Computed values

L12 TiPt₃ | DFT (r2SCAN) | occupied Pt d-band center: -4.20 eV
monoclinic Ga₂Si₂O₇ (No. 12) | DD-r2SCANH with spin-orbit coupling | calculated band-gap energy: 7.52 eV
ZrMoN2 (P63/mmc) | DFT (r2SCAN) | shear modulus: 176 GPa | Young's modulus: 439 GPa
layered perovskite distrontium titanate | PBE0 | calculated band-gap energy: 4.32 eV [observed: band gap = 3.52 eV (powder, 295 K, diffuse reflectance)]
tetragonal LaCrCoSi₂ (No. 129) | DFT (PBEsol) | formation energy: -0.59 eV per atom
orthorhombic Co₈NiGe (No. 65), (131) surface plane | DFT (r2SCAN) | E_surf: 2.22 J m-2
rhombohedral CdCoS₂ (No. 160) | DFT (r2SCAN) | density ρ: 4.52 g/cm³ | signed distance to the hull of all other phases (positive above): 71 meV/atom | cohesive energy E_c: 3.52 eV per atom
hexagonal Sr₂FeCrO₅ (No. 187) | r2SCAN+U | calculated smallest direct gap: 1.74 eV
tetragonal TiFeAl (No. 107) | DFT (r2SCAN) | formation energy: -0.28 eV per atom
orthorhombic ScTaO₃S (No. 47) | r2SCAN+rVV10 | total magnetic moment per atom: 0.00 μB/atom
orthorhombic Zn₃InAsTe₃ (No. 25), light: sun, lifetime: 1, gap: HSE06, bands: semilocal | AMSET (on r2SCAN's bands) | μ_e in the photovoltaic cell: 1055.2 cm²/Vs | hole mobility in the cell: 96.1 cm²/Vs
tetragonal K₂Ag₄CdF₁₆ (No. 89), (100) surface plane | DFT (r2SCAN) (remark: may be polar) | E_surf: 0.35 J m-2
monoclinic LaSc₃InN₅ (No. 12) | DFT (r2SCAN) | calculated smallest direct gap: 0.71 eV
rhombohedral Zr₇C₂ (No. 166), spin-restricted | DFT (r2SCAN) | formation energy: -0.44 eV per atom
V5B6 (Cmmm) | DFT (r2SCAN) | total magnetic moment per atom: 0.00 μB/atom
rhombohedral Fe₄In₂O₉ (No. 167) | r2SCAN+U | total magnetic moment per atom: 0.00 μB/atom
tetragonal Y₂PtSe₄ (No. 86) | r2SCAN+rVV10 | total magnetic moment per atom: 0.00 μB/atom
monoclinic Co₂GeO₅ (No. 5), spin-restricted | r2SCAN+U | volume per atom: 10.8 Å^3/atom
orthorhombic InGaO (No. 51) | DFT (r2SCAN) | total magnetic moment per atom: 0.00 μB/atom
trigonal In₂Ge (No. 164) | DFT (r2SCAN) | volume per atom: 26.2 Å^3/atom
rhombohedral MgZn₂GaN₃ (No. 160) | DFT (r2SCAN) | volume per atom: 11.7 Å^3/atom
CaMg4Te5 (I4/mmm) | r2SCAN+rVV10 | bulk modulus B_0: 49 GPa
ZnIn2GeN4 (Pc) | DFT (r2SCAN) | formation energy: -0.17 eV per atom
Ba2Si(BF4)2F6 (P1) | DD-RSH-CAM with spin-orbit coupling | calculated band-gap energy: 14.87 eV